In1 Ni2 Sb1 (P4/mmm) by DFT (PBEsol) (remark: doubtful) → average DOS within approximately ±0.2 eV of the Fermi level 0.475 states/eV per atom
Cd3 S1 Te5 Zn3 (Cm), -1.5% biaxial strain in the (001) plane by PET-OMAD-S (machine-learned potential) → cell volume per atom 28.7 Å3/atom
Hf1 Mo1 N3 Ti1 (P3m1) by PET-OMat-S (machine-learned potential) → formation energy per atom -1.25 eV per atom
Bi1 Sb1 Se1 Te2, ultrathin sheet by DFT (PBEsol) → formation energy per atom -0.20 eV per atom
Ag4 Ge1 S2 Se2 (P-42_1m) by SevenNet-0 (machine-learned potential) (remark: without LO-TO splitting) → ω_max(Γ) 329 cm^-1
In3PAsSb (Cm), +2.4% biaxial strain in the (100) plane, other dimensions held by DFT (PBEsol) → mean distance to the closest neighbouring atom 2.643 Å, minimum distance from Sb to its nearest neighbors 2.818 Å, distance from antimony to the furthest atom in its first coordination sphere 2.840 Å
Ag1 Pt2 Zn1 (Pmmm), +1% biaxial strain in the (100) plane by r2SCAN meta-GGA → average DOS within approximately ±0.2 eV of the Fermi level 0.325 states/eV per atom, ⟨vF⟩ 8.477 10⁵ m/s, energy relative to the unstrained structure 2.291 meV atom⁻¹, average in-plane normal stress (+ tensile, − compressive) 2.384 GPa
CdZn3O4 (Cm), +2% biaxial strain in the (100) plane by PBE+D3 → calculated E_gap 0.38 eV [expt.: CdZn3O4 (alloy, P63mc): band gap = 2.46 eV (film, near-band-edge luminescence)]